Simulation summary

1. ErIrSi3 [I4mm, no. 107]: DFT (PBEsol) formation energy -0.84 eV/atom
2. MnFeW2P4 [P-3m1, no. 164], superlattice with 1/1 periodicity: PET-OMat-S (machine-learned potential) formation energy -0.47 eV/atom
3. CsKTlGaPb2 [Pmm2, no. 25], superlattice with 1/1 periodicity: PET-OMat-S (machine-learned potential) formation energy -0.13 eV/atom
4. Fe3Co2Ir2Cu [P4/mmm, no. 123], superlattice with 2/2 periodicity: MS-B86bl magnetization M 1.65 μB/atom
5. Cu4TiGeSe6 [Cm, no. 8]: SCAN (remark: doubtful: it includes the strain energy of another functional's geometry) formation energy -0.45 eV/atom
6. ordered Cr4In0.5Ga0.5 [P4/n, no. 85], superlattice with 2/2 periodicity: DFT (r2SCAN) reflectance (589 nm) 62.12 %, refractive index at 589 nm 4.942, refractive index at 193 nm 1.577, k at 193 nm 2.048
7. Hf4Mo [C2/m]: DFT (PBEsol) volume 20.1 A^3/atom
8. La2Co2NiPt [Pmma, no. 51], superlattice with 1/1 periodicity: TM D(E) averaged from about 0.4 eV below to about 0.4 eV above E_F 0.801 states/eV per atom, spin polarization near the Fermi level -17.45 %, largest local magnetic moment (spin contribution) 1.000 μB
9. ZnAs2 (zinc diarsenide) [I4_122, no. 98]: DFT (PBEsol) volume 20.9 A^3/atom; vs experiment: ZnAs2 (P21/c): volume 23.29 Å³/atom (diffraction)
10. PtAuAl [Cmme, no. 67], superlattice with 2/2 periodicity: hybrid DFT (HSE06) calculated energy gap 0.00 eV
11. ordered Ba0.5Sr0.5NiS3 [P-6m2, no. 187], superlattice with 1/1 periodicity: DFT (r2SCAN) (remark: doubtful: the average over energy may be far from the value at the Fermi level itself, and can even change the other way) D(E) averaged from about 0.4 eV below to about 0.4 eV above E_F 0.370 states/eV per atom
12. NiO2, sheet, two layers, parallel, O over Ni: HSE06+D3 ionization potential 9.69 eV